Simulation summary

At the DFT-PBEsol level, orthorhombic Ag$_5$CdPb$_2$ (space group #25) shows a density of states within about 0.2 eV of the Fermi level of 0.277 states/eV per atom.

At the DFT-PBEsol level, monoclinic HfZrCN (space group #10) (P2/m order with 25% unlike pairs) shows a lattice constant a of 5.610 Å, a lattice constant b of 3.243 Å, a lattice constant c of 10.76 Å, a density of 10.19 g/cm³, a mean distance to the nearest neighbour of 2.280 Å and a β of the conventional cell of 99.97 °.

According to PET-OMat-S (machine-learned potential), trigonal B$_6$NP$_2$As$_3$ (space group #156) has a volume of 12.0 Å³/atom.

At the DFT-HSE06 level, monoclinic AlScSi$_2$O$_7$ (space group #5) shows a calculated band gap of 6.69 eV.

According to DFT-PBE, cubic Co$_3$AlC (space group #221) (on the lattice of Co3SnC) has a mean distance to the nearest neighbour of 2.079 Å and a mean distance from the Al site to its 12 nearest neighbours of 2.716 Å.

According to non-SCC DFTB (tight binding), α-cristobalite SiO2 (space group P41212) has an energy relative to the P6222 structure of -1.74 meV/atom.

At the PET-OMat-S (machine-learned potential) level, orthorhombic AuNiAl$_4$ (space group #66) shows a volume of 15.8 Å³/atom.

At the mBJ level, cubic BaPbTiSnO$_6$ (space group #216) shows a calculated band gap of 3.16 eV.

At the DFT-PBE level, rhombohedral tetratin triphosphide (space group #166) (+1.5% uniaxial strain along [11-20]) shows a mean transverse strain of -0.422 %.

At the EAM (force field) level, monoclinic TaW$_2$Mo (space group #10) (+2% uniaxial strain along [010]) shows an energy relative to the unstrained cell of 6.585 meV/atom and a uniaxial stress, positive in tension of 6.510 GPa.

According to revPBE, fluorite-type cobalt disilicide (space group #225) has a volume of 13.0 Å³/atom. In experiments on CoSi2 (Fm-3m), the volume is 12.87 Å³/atom (diffraction).

At the r2SCAN+D3(BJ) level, trigonal Te (space group P3121) shows a volume of 34.4 Å³/atom. Experimentally, it has a volume of 33.94 Å³/atom (diffraction).